Calculated properties

According to TASK, NaAuF2 (R-3m) has a calculated energy band gap of 2.64 eV.
At the vdW-DF-cx level, ordered Sc0.5Ga0.5N (Pmc2_1, no. 26) shows a calculated energy band gap of 2.51 eV.
At the HSE06 level, Ca3N2 (P-3m1) shows a calculated energy band gap of 2.81 eV. In experiments on Ca3N2 (α, anti-bixbyite, Ia-3), the band gap is 1.55 eV.
At the r2SCANh level, YSc2AlN4 (yttrium scandium aluminum nitride) (Cmmm, no. 65) (+2.4% (010) biaxial strain) shows a calculated energy band gap of 1.28 eV.
At the CAM-B3LYP level, Hg6S2Se3Te (P1, no. 1) (remark: doubtful: the cells may be in different spin or electronic states, so their differences needn't come from the stated change) shows a calculated energy band gap of 2.40 eV.
At the PBEsol level, Cd2GeO4 (C2/m) shows a calculated energy band gap of 0.49 eV. In experiments on Cd2GeO4 (amorphous), the optical gap is 3.4 eV.
According to rVV10, TiPtS2Se2 (P-3m1) has a calculated energy band gap of 0.00 eV.
According to optB88-vdW, V3S2 (vanadium sulfide) (I4/mmm, no. 139) (external pressure of 6 GPa) has a calculated energy band gap of 0.00 eV.
At the r2SCAN level, CdNa2STe (P3m1, no. 156) (+1.12% [1-100]/[0001] shear strain) shows a calculated energy band gap of 1.90 eV.
At the HSE06 level, CsCd4Bi3 (P4/mmm) shows a calculated energy band gap of 0.00 eV.
According to HSE06, Li2CdSnBr6 (lithium cadmium tin bromide) (R3, no. 146) (+1.5% (10-10) biaxial strain) has a calculated energy band gap of 3.24 eV.
At the HSE06 level, TaWInC (P-6m2) shows a calculated energy band gap of 0.00 eV.
According to HSE06+D3(BJ), OP2S2 (Cmc2_1, no. 36) has a calculated energy band gap of 2.12 eV.
According to HISS, In2Ga2STe3 (P3m1) (+1.5% biaxial strain in the (0001) plane) has a calculated energy band gap of 1.01 eV.
At the DD-r2SCANH level, ordered Hf0.5Zr0.5O2 (P2_1/m, no. 11) shows a calculated energy band gap of 6.84 eV.
According to HSE06, Rb2HgBi (Cmcm) has a calculated energy band gap of 0.00 eV.
According to PBEsol, Mg2CdO3 (magnesium cadmium oxide) (C2/c, no. 15) has a calculated energy band gap of 1.53 eV.
At the r2SCAN level, MnAuNi intermetallic (I4mm, no. 107) (remark: not the ground state) shows a calculated energy band gap of 0.00 eV.
At the HSE06 level, Sr5Se4Te (Immm) (+3.6% uniaxial strain along [001]) shows a calculated energy band gap of 2.68 eV.
At the PBEsol level, AgAuIn2Te4 (silver gold indium telluride) (Fmm2, no. 42) shows a calculated energy band gap of 0.97 eV.
At the LDA level, CF2Sc2 (R-3m, no. 166) (+1.5% (0001) biaxial strain) shows a calculated energy band gap of 1.01 eV.
According to mBEEF, marcasite iron ditelluride (external pressure of 3 GPa) has a calculated energy band gap of 0.57 eV. In experiments on FeTe2 (Pnnm) at ambient pressure, the band gap is 0.92 eV (thermal gap).
At the LDA level, LuCuS2 (lutetium copper sulfide) (P3m1, no. 156) shows a calculated energy band gap of 1.10 eV.
According to HSE06, tungsten monoboride (I4_1/amd, no. 141) (constrained to the VB lattice) has a calculated energy band gap of 0.00 eV. Experiment gives unstrained WB (I41/amd) a band gap of 0 eV (a metal, no gap).